[RPBE] K2CuBiBr6 (No. 225), at 1 GPa: volume = 33.7 Å³ per atom
[DFT-PBE] chromium(III) fluoride (No. 167): volume = 12.3 Å³ per atom
[PET-OMat-S (machine-learned potential)] LiCo3O6 (C2/m), -2% biaxial strain in the (001) plane: volume = 9.8 Å³ per atom
[SevenNet-l3i5 (machine-learned potential)] antifluorite potassium hexachlororhenate (No. 225) (remark: not the ground state): volume = 28.7 Å³ per atom [measured: volume 26.64 Å³/atom (diffraction)]
[GFN1-xTB (tight binding)] thiospinel CuTi2S4 (Fd-3m), +2% biaxial strain in the (001) plane: volume = 18.2 Å³ per atom [measured: unstrained CuTi2S4 (Fd-3m): volume 17.89 Å³/atom (293 K, diffraction)]
[optB88-vdW] Bi2TeSe (No. 156): volume = 34.2 Å³ per atom
[PBE+U] MgNi5O8 (No. 216): volume = 10.2 Å³ per atom
[DFT (LDA)] TaW2Nb (No. 47): volume = 16.1 Å³ per atom
[DFT-PBE] HfTiS4 (No. 59): volume = 23.6 Å³ per atom
[DFT-PBEsol] HfTi2NbSi8 (No. 38): volume = 14.6 Å³ per atom
[DFT-PBE] MoMn3O8 (P2/m), -1% biaxial strain in the (001) plane: volume = 9.8 Å³ per atom
[r2SCAN+D3(BJ)] rock-salt HgS (Fm-3m): volume = 20.7 Å³ per atom [measured: HgS (F-43m): volume 25.05 Å³/atom (diffraction)]
[DFT (LDA)] MgPb (P4/mmm): volume = 24.6 Å³ per atom
[PET-OMAD-S+D3(BJ) (machine-learned potential)] In2AlN3 (Cmc21): volume = 13.3 Å³ per atom
[DFT-r2SCAN] MgZnO2 (No. 156), at 16 GPa: volume = 10.2 Å³ per atom
[PET-OMat-S (machine-learned potential)] InGa4Sb5 (R3m): volume = 31.3 Å³ per atom
[DFT-PBEsol] PbCdS2O6 (No. 6), +1% uniaxial strain along [001]: volume = 13.5 Å³ per atom
[PET-OMAD-S (machine-learned potential)] WMoP2As2 (Cm): volume = 15.6 Å³ per atom
[PET-OMat-S+D3(BJ) (machine-learned potential)] diamond (carbon), +1% biaxial strain in the (110) plane: volume = 5.7 Å³ per atom [measured: unstrained C (Fd-3m): volume 5.67 Å³/atom (diffraction)]
[DFT-PBE] molybdenum (No. 229), at 6 GPa: volume = 15.5 Å³ per atom [measured: Mo (Im-3m) at ambient pressure: volume 15.57 Å³/atom (diffraction)]
[SevenNet-l3i5 (machine-learned potential)] Ni3Cu (No. 139), -3% uniaxial strain along [110]: volume = 10.9 Å³ per atom
[rev-vdW-DF2] LaNi2Si2 (I4/mmm): volume = 16.2 Å³ per atom
[DFT-r2SCAN] hexagonal zinc selenide: volume = 22.6 Å³ per atom [measured: volume 22.39 Å³/atom (diffraction)]
[MS2] Cs2AlGaS4 (No. 5), +2.4% biaxial strain in the (001) plane: volume = 32.7 Å³ per atom
[PET-OMat-S (machine-learned potential)] Mg3SSeTe (No. 156): volume = 27.9 Å³ per atom
[EAM (force field)] WAl2 (No. 65) (remark: doubtful: it relaxed to a cell whose proportions differ from the given one's by over 8%): volume = 17.4 Å³ per atom
[SevenNet-l3i5+D3(BJ) (machine-learned potential)] Li2TaNbO6 (C2), +1% uniaxial strain along [010]: volume = 12.0 Å³ per atom
[MACE-MPA-0 (machine-learned potential)] TiNbO4 (No. 4): volume = 10.7 Å³ per atom
[SevenNet-0 (machine-learned potential)] HfTi2VS8 (No. 47): volume = 20.2 Å³ per atom
[PET-OMAD-S (machine-learned potential)] PbGe4Se3Te2 (No. 160): volume = 24.7 Å³ per atom
[GFN1-xTB (tight binding)] SiGe (No. 156), at 4 GPa: volume = 22.0 Å³ per atom
[PET-OMat-S (machine-learned potential)] HfMoN2 (No. 187): volume = 10.7 Å³ per atom